Computed values

Crystal; Space group; Case; Method; Remark; Result; expt.
La2Ni; C2/m; -; r2SCAN; doubtful: it relaxed to a cell whose proportions differ from the given one's by over 8%; K_0 30 GPa; -
ZnBr2; P4_2/nmc, No. 137; Bi on the Zn site (Bi_Zn), 1 in 8; TASK; -; "total spin moment per cell 1 μB; maximum local spin moment 0.371 μB"; -
Cd10SSe5Te4; P1, No. 1; neutral Cu interstitial (Cu_i), 40-atom cell, from the pure elements; r2SCAN; -; ΔE_f 1.72 eV; -
PtPbAsO6; P312, No. 149; neutral missing O atom (V_O), 27-atom cell; HSE06; doubtful: a missing or small moment may come from starting with too little spin, or none; DOS near E_F (about ±0.4 eV) 0.180 states/eV per atom; -
RhCo(110) slab; P4mm, No. 99; 7.4 Å film; r2SCAN; doubtful; vacuum work function 4.66 eV; -
Hf2IrCo2; P4/mbm, No. 127; -; PET-OMat-S (machine-learned potential); -; wavenumber of the lowest-lying optical phonon at the Brillouin zone centre (negative if imaginary) 57.05 cm-1; -
NiCuAl2; Fm-3m; -; PBEsol; -; "elastic stiffness coefficient c44 117.3 GPa; Poisson's ratio (Voigt–Reuss–Hill average) 0.312; aggregate compressional wave velocity V_P 6.379 km s⁻¹; polycrystalline transverse sound velocity 3.335 km s⁻¹; θ_D from the mean sound velocity 482.1 K"; -
Ba3Hf3As2P4; P-1, No. 2; -; PBEsol; -; "aggregate compressional wave velocity V_P 4.362 km s⁻¹; polycrystalline transverse sound velocity 2.494 km s⁻¹; θ_D from the mean sound velocity 285.3 K"; -
BaAgBiS3; P2_1/m, No. 11; -; HSE06; -; "lattice constant a 8.569 angstrom; unit-cell parameter b 4.164 angstrom; lattice parameter c 9.173 angstrom; density ρ 5.778 g/cc; ⟨d_NN⟩ 2.744 angstrom; conventional unit-cell parameter β 104.8 degrees"; -
Ba2CdZnO2S2; P3m1; -; PBEsol+D3(BJ); doubtful; harmonic mean of the directional hole effective masses 0.560 mₑ; -
TiGa2F8(010) slab; C2/m, No. 12; 10.3 Å film; PBEsol; -; E_vac − E_VBM 6.74 eV; -
W3B; Cmcm; neutral W vacancy (11-fold site), 24-atom cell; BEEF-vdW; -; DOS near E_F (about ±0.4 eV) 0.539 states/eV per atom; -
Sc3In3Ga2N8; P2/m, No. 10; Sn on the Ga site (Sn_Ga) (site 2 of 2), 1 in 4; PET-OMat-S (machine-learned potential); -; substitution energy 0.97 eV; -
rhombohedral Ni3C; -; Al on the Ni site (Al_Ni), 16.7% Al; PBEsol; -; DOS near E_F (about ±0.4 eV) 0.388 states/eV per atom; -
BaAgBi(11-20) slab; P6_3/mmc, No. 194; 9.8 Å film; PBEsol; -; E_vac − E_VBM 3.54 eV; -
FeCoNiAl; F-43m, No. 216; -; MGGAC; -; "DOS near E_F (about ±0.4 eV) 0.591 states/eV per atom; spin polarization near the Fermi level -56.25 %; maximum local spin moment 3.195 μB"; -
Y3AgCu2(110) slab; P4/mmm, No. 123; 4.9 Å film; r2SCAN; -; DOS near E_F (about ±0.2 eV) 0.999 states/eV per atom; -
SrTiO3(10-11) slab; R-3, No. 148; 17.8 Å film; r2SCAN; -; E_vac − E_VBM 4.66 eV; SrTiO3 (cubic perovskite, Pm-3m): ionisation energy 7.5 eV ((001) face, photoelectron spectroscopy)
In2Ga3AlAs6; P2; neutral As vacancy (next to 2 Ga and 2 In), 24-atom cell; WC; -; "calculated maximum bandgap in the neighbourhood of the Fermi energy 0.387 eV; calculated energy separation between the highest filled and lowest empty states 0.000 eV"; -
NbNO; C2/m, No. 12; -; PBEsol; doubtful; electron effective mass 1.47 mₑ; -
ordered Ge0.4Si0.6; I-4m2, No. 119; neutral Ge self-interstitial (Ge_i), 50-atom cell; r2SCAN; -; greatest distance moved by any host atom 0.176 angstrom; -
Bi3SbSe3Te3; Cm; neutral F interstitial, 30-atom cell; LDA; -; "calculated maximum bandgap in the neighbourhood of the Fermi energy 0.319 eV; calculated energy separation between the highest filled and lowest empty states 0.000 eV"; -
NbTi5O12; C2/m; neutral Ti vacancy (site 3 of 3), 36-atom cell, from the pure elements; r2SCAN+D3(BJ); doubtful: it includes the strain energy of another functional's geometry; ΔE_f 10.43 eV; -
Mn2Hf2ZrS8; C2, No. 5; -; GAM; -; formation energy per atom -1.00 eV per atom; -
Na2HfI6; R-3; sheet, 2 layers; mBEEF; -; E_vac − E_CBM 4.26 eV; -
RbAlSe2; Ama2; -; AK13; doubtful; harmonic mean of the directional hole effective masses 2.813 mₑ; -
BiMnSe3(010) slab; P2_1/m, No. 11; 12.7 Å film; HSE06; -; calculated band gap E_g 0.00 eV; -
HfTiAsP; P-3m1; (11-20) surface, 7.2 Å film; HSE06; -; DOS near E_F (about ±0.2 eV) 0.396 states/eV per atom; -
Pt2Te3; R-3m, No. 166; Sb on the Pt site (Sb_Pt) (next to 3 Pt and 3 Te), 1 in 16; MACE-MPA-0 (machine-learned potential); doubtful: it includes the strain energy of another functional's geometry; substitution energy 0.93 eV; -
VSnS4; Pmn21; sheet, 2 layers; r2SCAN+rVV10; doubtful: the cells may differ in a second way, such as a distortion that only some of them made, so their differences needn't come from the stated change; E_vac − E_CBM 6.38 eV; -
Ca2Au3Zn6; P31m, No. 157; neutral missing Ca atom (V_Ca), 33-atom cell; PBEsol; -; DOS near E_F (about ±0.4 eV) 0.409 states/eV per atom; -
Zr4NbC5; R-3m; -; HSE06; -; DOS near E_F (about ±0.4 eV) 0.179 states/eV per atom; -